DFT results

Crystal, Space group, Case, lab value, Method, Remark, Result
Ga2AlInTe2S2, Cm, -, -, rev-vdW-DF2, -, hole mass (harmonic mean over directions) 0.407 m_e
La2VPt3Si4, P-4m2, "Zn_Si defect (site 2 of 3), on 1 of 16 sublattice sites", -, DFT (r2SCAN), -, lattice constant a 4.265 Å; lattice constant c 10.16 Å; mean distance from the doped site to its 4 nearest neighbours 2.546 Å; change in volume per atom 0.278 %
lead ferrotantalate, I4/m, -, "Pb2FeTaO6 (alloy, R3m): ordered moment = 3.08 μB (for Fe, 10 K, neutron powder diffraction)", rMS-RPBEl, not the ground state, largest spin moment on one atom 4.121 μB
La2Ir2RuNi, C2/m, -, -, N12, "doubtful: the average over energy may be far from the value at the Fermi level itself, and can even change the other way", density of states within about 0.4 eV of the Fermi level 0.854 states/eV per atom
SrCuS2(001), Cmcm, t_film = 6.8 Å, -, hybrid DFT (HSE06), -, density of states within about 0.2 eV of the Fermi level 0.766 states/eV per atom
Sr2PtIn6(10-10), P-3m1, t_film = 11.4 Å, -, HSEsol, doubtful: it includes the strain energy of another functional's geometry, surface energy 0.61 J/m2
LiCo6Ge6(10-11), P6/mmm, t_film = 3.7 Å, -, DFT (r2SCAN), -, work function 4.71 eV
Co2Al5, P6_3/mmc, "Ag_Co defect (12-fold site), on 1 of 8 sublattice sites", -, HISS, -, density of states within about 0.4 eV of the Fermi level 0.204 states/eV per atom
TaCo2B4, Immm, "(001) surface, 12.4 Å film", -, v2-sregTM, -, density of states within about 0.2 eV of the Fermi level 0.472 states/eV per atom
α-quartz SiO2, P3221, "Yb substituting for Si, 1 in 9", -, DFT (PBEsol), -, net spin moment of the cell 2 μB; largest spin moment on one atom 0.964 μB
Ru2RhCo2Al5, P1, "Ni_Co defect (14-fold site), on 1 of 6 sublattice sites", -, hybrid DFT (HSE06), -, density of states within about 0.4 eV of the Fermi level 0.190 states/eV per atom
6H-carborundum, -, "Mo_Si defect (site 1 of 3), x_Mo = 4.17%", -, PBEsol+DMFT, -, largest lasting moment of a d shell in the paramagnet 1.557 μB; largest instantaneous moment of a d shell 2.170 μB
ScInS2, -, "(11-20) thin film, thickness ≈ 7 Å, indices referred to the ordered cell, Se substituted for the outermost S", -, hybrid DFT (HSE06), -, ionization energy 5.06 eV
Pb4Cd2S3Se3(010), C2/m, t_film = 12.4 Å, -, DFT (r2SCAN), -, ionization energy 4.78 eV
B2 iron monoaluminide, -, "Hg_Al defect, x_Hg = 25%", -, DFT (r2SCAN), -, net spin moment of the cell 9.372 μB; largest spin moment on one atom 2.547 μB
ordered Ba0.5Ca0.5O, P4/mmm, -, -, DFT (r2SCAN), -, volume 18.0 Å³/atom
TaMo3Se6Te2, Cm, "neutral V_Te defect (next to 1 Mo and 2 Ta), calculated in a cell of 24 atoms", -, DFT (r2SCAN), "doubtful: the average over energy may be far from the value at the Fermi level itself, and can even change the other way", density of states within about 0.4 eV of the Fermi level 0.170 states/eV per atom
UMn4P2(001), P4_2/mnm, t_film = 5.4 Å, -, DFT (PBEsol), doubtful, density of states within about 0.2 eV of the Fermi level 1.644 states/eV per atom; spin polarisation near the Fermi level 26.86 %; largest spin moment on one atom 2.240 μB
ScTe4, -, "(100) thin film, thickness ≈ 13 Å", -, LDA+SOC, -, ionization energy 5.10 eV
Hf2TiMoSi2(010), P2_1/m, t_film = 10.5 Å, -, DFT (r2SCAN), -, work function 3.80 eV
Be2H4BNO3F2, R3, "Sn substituting for B, 1 in 4", -, rVV10, doubtful: two programs disagree under rVV10, largest spin moment on one atom 0.142 μB
VWMoRu, F-43m, -, -, hybrid DFT (HSE06), -, density of states within about 0.4 eV of the Fermi level 0.751 states/eV per atom
In4S3Se3, C2, -, -, TM, doubtful: it includes the strain energy of another functional's geometry, formation energy -0.59 eV/atom
La6As2SbBi3, P-1, "Te_Bi defect (site 2 of 2), on 1 of 9 sublattice sites", -, hybrid DFT (HSE06), -, density of states within about 0.4 eV of the Fermi level 0.132 states/eV per atom